{"compound": "magnesium hafnate", "space_group": "R3c", "method": "HSE06", "computed band gap E_g [eV]": 6.99}
{"compound": "NiSr15Ge16O48", "space_group": "Imm2", "method": "r2SCANh", "computed band gap E_g [eV]": 2.11}
{"compound": "SnBa2Te3", "space_group": "C2/c", "method": "r2SCAN+rVV10", "computed band gap E_g [eV]": 1.93}
{"compound": "m-hafnia", "observed": "band gap 6.0 eV (monoclinic, approximate)", "method": "HSE06", "computed band gap E_g [eV]": 5.72}
{"compound": "Al6Mg4O13", "space_group": "I-43m", "method": "HSE06", "computed band gap E_g [eV]": 5.60}
{"compound": "1T-HfSe2", "space_group": "P-3m1", "observed": "band gap 1.13 eV (1T octahedral layered)", "method": "DD-r2SCANH with spin-orbit coupling", "computed band gap E_g [eV]": 1.12}
{"compound": "Mo2Si", "space_group": "I4/mcm", "method": "revTPSS", "computed band gap E_g [eV]": 0.00}
{"compound": "Bi3ScO6", "space_group": "Cc", "system": "no spin", "method": "r²SCAN", "computed band gap E_g [eV]": 2.80}